DFT results

Crystal	Space group	System	Theory	Remark	Result	expt.
RbAgSiCl6	P312	-	PBEsol	-	formation energy -1.17 eV per atom	-
Sc5HfN6	C2/m	-	PET-OMAD-S (machine-learned potential)	-	volume 11.1 Å³ per atom	-
Kr	R-3m	-	r²SCAN+D3(BJ)	-	volume 44.7 Å³ per atom	-
C8H9NO	P-1	-	r²SCAN+D3(BJ)	-	formation energy -0.22 eV per atom	-
C30H32N2O2	P-1	at a pressure of 4 GPa	r²SCAN+D4	-	calculated smallest direct gap 0.878 eV	-
baddeleyite-type titanium dioxide	P21/c	uniaxial strain ∥ [010]: +3%, transverse dimensions constant	HSE06	-	mean distance to the nearest neighbour 1.900 Å; shortest distance from O to its first shell of neighbours 1.869 Å; longest distance from O to its first shell of neighbours 2.350 Å	-
A15 Ta3Au	-	-3% (111) biaxial strain	EAM (force field)	-	energy relative to the unstrained cell 17.53 meV/atom; mean in-plane stress, positive in tension -4.879 GPa	-
Na3NpO4	Fmmm	-	HSE06+SOC	-	calculated band gap 2.77 eV	-
BaHfSe3	Amm2	-	PET-MAD-S 1.6 (machine-learned potential)	-	volume 28.3 Å³ per atom	-
CdHg3S4	R3m	+2.4% uniaxial strain along [11-20], other dimensions held	HSE06	-	calculated band gap 0.63 eV	-
Ag2CO3	P21/m	-	HSE06	-	calculated smallest direct gap 2.824 eV	-
AuRh7	Fm-3m	-1.2% [110] uniaxial strain	r²SCAN+rVV10	-	volume 13.9 Å³ per atom	-
Be4FeSi	F-43m	-	AM05	-	hole mass (harmonic mean over directions) 1.588 m_e; shear modulus (Hill average) 170.7 GPa; Young's modulus (Hill average) 390.8 GPa; elastic constant C11 440.6 GPa; elastic constant C12 54.61 GPa	-
AgPd2Zn	P4/mmm	started as P4/mmm	optB88-vdW	doubtful	mean Fermi velocity 9.225 10⁵ m/s	-
ZrTaN2	Pmma	-	PBEsol	-	lowest optical phonon at the zone centre (negative if imaginary) 108.0 cm⁻¹	-
Pt5Ag	P4/mmm	+0.8% (100) biaxial strain	HLE17	-	density of states within about 0.2 eV of the Fermi level 1.426 states/eV per atom	-
LiH3O2	C2/m	-1.5% (001) biaxial strain	PET-OMat-S+D3(BJ) (machine-learned potential)	-	energy relative to the unstrained cell 0.561 meV/atom; mean in-plane stress, positive in tension -0.818 GPa	-
yttrium fluoroselenide	C2/m	-	DSH	-	calculated band gap 3.97 eV	-
CH7N7O4	Pc	-2% (001) biaxial strain	r²SCAN+D4	-	volume 8.8 Å³ per atom	unstrained CH7N7O4 (Pc): volume = 9.59 Å³/atom (293 K, diffraction)
Ca4Mn4P4CN3	I4mm	-	r2SCAN	doubtful: it includes the strain energy of another functional's geometry	formation energy -0.82 eV per atom	-
Nb2Ti4Ta3	P-3m1	-	vdW-DF-cx	doubtful: it includes the strain energy of another functional's geometry	formation energy 0.07 eV per atom	-
platinum monogermanide	P63/mmc	-	TM	doubtful: the cell isn't fully relaxed	volume 16.8 Å³ per atom	PtGe (Pnma): volume = 16.08 Å³/atom (diffraction)
TiMoN	I41md	-1% [110] uniaxial strain	r2SCAN	-	lattice constant a 4.220 Å; lattice constant c 8.072 Å; density 7.292 g/cm³; mean distance to the nearest neighbour 2.070 Å; shortest distance from Ti to its first shell of neighbours 2.061 Å; longest distance from Ti to its first shell of neighbours 2.111 Å	-
Mn4Se2STe	I-42m	-	r2SCAN	not the ground state; doubtful	formation energy -0.83 eV per atom	-
Hg2MgSSe2	P-3m1	-	SCAN+rVV10	-	volume 21.6 Å³ per atom	-
PdAu3Sb6	P3m1	-	PBEsol	-	volume 23.9 Å³ per atom	-
MgCoIrSn	F-43m	at the lattice parameters of MgRuIrSn	PBEsol	-	elastic Debye temperature 267.1 K	-
Zn4TeSSe2	Cm	-	GLLB-SC	-	calculated smallest direct gap 1.633 eV	-
half-Heusler ErPtSb	-	-	r²SCAN+SOC	-	density of states within about 0.4 eV of the Fermi level 1.260 states/eV per atom; largest spin moment on one atom 2.793 μB; largest orbital moment on one atom, in size 1.043 μB	-
potassium niobate	Pm-3m	+2% [001] uniaxial strain	HSE06+BSE	-	reflectance at 589 nm 20.59 %; refractive index at 589 nm 2.661	unstrained KNbO3 (Amm2): refractive index = 2.23
Fe3Al3Si	R-3m	-	PBEsol	-	formation energy -0.36 eV per atom	-
Sn2Pb5Si	Pmm2	-	MGGAC	-	density of states within about 0.2 eV of the Fermi level 0.168 states/eV per atom	-